First-principles data

Ga7AlN2As6 (#146); PET-OMAD-S (machine-learned potential) (remark: without LO-TO splitting); highest optical phonon frequency at Γ: 577 cm^-1
Fe3SnSi (#160), (0001) in-plane biaxial strain of -1%; GGA-PBE; DOS near EF (about ±0.2 eV): 0.691 states/eV per atom; electron spin polarization in an energy window around EF: -16.00 %; maximum local spin moment: 1.922 μ_B; E_strain: 3.212 meV per atom; avg. in-plane stress (+ = tension): -3.250 GPa
ordered PbSe0.5Te0.5 (#156); r2SCANh; calculated minimum vertical band gap: 1.786 eV [experiment: PbSe0.5Te0.5 (alloy, Fm-3m): band gap 0.3 eV (300 K, optical gap)]
PtNiGeSi (#6); PET-OMat-S (machine-learned potential); arithmetic mean of the Voigt and Reuss shear moduli: 57.18 GPa; aggregate Young's modulus Y (VRH): 151.9 GPa; Poisson's ratio from the Hill-averaged bulk and shear moduli: 0.328; longitudinal sound speed in the polycrystalline material: 4.691 km/s; isotropic aggregate VS: 2.373 km/s; Debye temperature from elastic constants: 324.9 K
MgZnSi2O6 (#15); SevenNet-0 (machine-learned potential); bulk modulus B: 92 GPa
RbI (#194), under a pressure of 1 GPa, initially wurtzite-type; B3LYP; calculated band gap: 5.1 eV [experiment: RbI (rocksalt, Fm-3m) at ambient pressure: band gap 6.1 eV]
α-quartz SiO2 (P3221); GGA-PBEsol; atomic volume: 13 Å3/atom [experiment: volume 12.56 Å³/atom (diffraction)]
MoO2 (#225); r2SCAN+D3(BJ); maximum local spin moment: 1.824 μ_B; energy relative to the Fd-3m phase: -351.2 meV per atom
alpha-quartz-type GaAsO4 (#152); PET-MAD-S 1.6 (machine-learned potential); atomic volume: 14 Å3/atom [experiment: volume 13.61 Å³/atom (173 K, diffraction)]
ordered Ni2Ge0.5Si0.5 (#187), under 12 GPa pressure; PW91; atomic volume: 11 Å3/atom
ψ-Au3In2; GGA-PBE; formation energy per atom: -0.2 eV/atom
ordered Hf0.5Ti0.5O2 (#115); r²SCAN (remark: doubtful); electron band mass: 1.19 m₀
NbNiSi (#216); GGA-PBE (remark: without LO-TO splitting); highest optical phonon frequency at Γ: 294 cm^-1
TiAlAs (#43), (001) in-plane biaxial strain of +1.2%; GGA-PBEsol; DOS near EF (about ±0.2 eV): 0.363 states/eV per atom
La3YO6 (#156), (0001) in-plane biaxial strain of -0.5%; GGA-PBE; ε⊥ (normal to the (0001) plane): 0.616 %
Sc4COCl4, ultrathin sheet; GGA-PBEsol; electron work function: 4.4 eV